{"formula": "SrCaSn", "sg": "Pnma", "xc": "r2SCAN meta-GGA", "theoretical widest gap near the Fermi level [eV]": 0.493, "theoretical gap between filled and empty levels [eV]": 0.493}
{"formula": "YNbO4", "sg": "P2/c", "case": "neutral oxygen monovacancy (4-fold site), 24-atom cell", "expt.": "undoped YNbO4 (C2/c): band gap = 4.1 eV (powder, absorption edge and luminescence excitation)", "xc": "HSE06@PBE", "theoretical widest gap near the Fermi level [eV]": 3.119, "theoretical gap between filled and empty levels [eV]": 1.878}
{"formula": "AlInO3", "sg": "R32", "case": "neutral In vacancy, 40-atom cell", "xc": "revPBE", "theoretical widest gap near the Fermi level [eV]": 2.464, "theoretical gap between filled and empty levels [eV]": 0.037}
{"formula": "HfPtSi", "sg": "F-43m", "case": "neutral hafnium monovacancy, 24-atom cell", "xc": "DFT-LDA", "theoretical widest gap near the Fermi level [eV]": 0.935, "theoretical gap between filled and empty levels [eV]": 0.000}
{"formula": "GaAl2N3", "sg": "Cmc21", "case": "neutral aluminum-on-gallium antisite defect, 24-atom cell", "expt.": "GaAl2N3 (alloy, P63mc): band gap = 4.87 eV (film, optical transmittance and reflectance)", "xc": "HSE06@PBE", "theoretical widest gap near the Fermi level [eV]": 4.629, "theoretical gap between filled and empty levels [eV]": 4.629}
{"formula": "Cd3SeTe2", "sg": "Cm", "case": "antimony on the selenium site, 1 in 5", "xc": "HSE06 hybrid DFT", "theoretical widest gap near the Fermi level [eV]": 0.702, "theoretical gap between filled and empty levels [eV]": 0.147, "largest spin moment on one atom [μB]": 0.202}
{"formula": "ScInN2", "sg": "C2/m", "xc": "vdW-DF-cx", "theoretical widest gap near the Fermi level [eV]": 1.466, "theoretical gap between filled and empty levels [eV]": 1.466}
{"formula": "Ge3Si3N8", "sg": "C2", "case": "indium on the silicon site (site 1 of 2), 1 in 6", "xc": "mBJ", "theoretical widest gap near the Fermi level [eV]": 3.173, "theoretical gap between filled and empty levels [eV]": 0.000}
{"formula": "gamma-P3N5", "expt.": "P3N5 (amorphous): optical gap = 5.1 eV (film, approximate value)", "xc": "HSE06@PBE", "theoretical widest gap near the Fermi level [eV]": 4.113, "theoretical gap between filled and empty levels [eV]": 4.113}
{"formula": "InNbO4", "sg": "P2/c", "case": "neutral In vacancy, 24-atom cell", "xc": "HSE06@PBE", "theoretical widest gap near the Fermi level [eV]": 2.920, "theoretical gap between filled and empty levels [eV]": 1.480, "net spin moment of the cell [μB]": 2.999, "largest spin moment on one atom [μB]": 0.681}
{"formula": "GeBiSbTe4", "case": "arsenic on the tellurium site (next to 3 Bi and 3 Sb) in a sheet, 25% As", "xc": "DFT-LDA", "theoretical widest gap near the Fermi level [eV]": 0.550, "theoretical gap between filled and empty levels [eV]": 0.000}
{"formula": "rutile TiO2", "sg": "P42/mnm", "case": "neutral interstitial lithium, 24-atom cell", "expt.": "undoped TiO2 (rutile, P42/mnm): band gap = 3.0 eV", "xc": "GFN1-xTB (tight binding)", "theoretical widest gap near the Fermi level [eV]": 1.564, "theoretical gap between filled and empty levels [eV]": 0.000}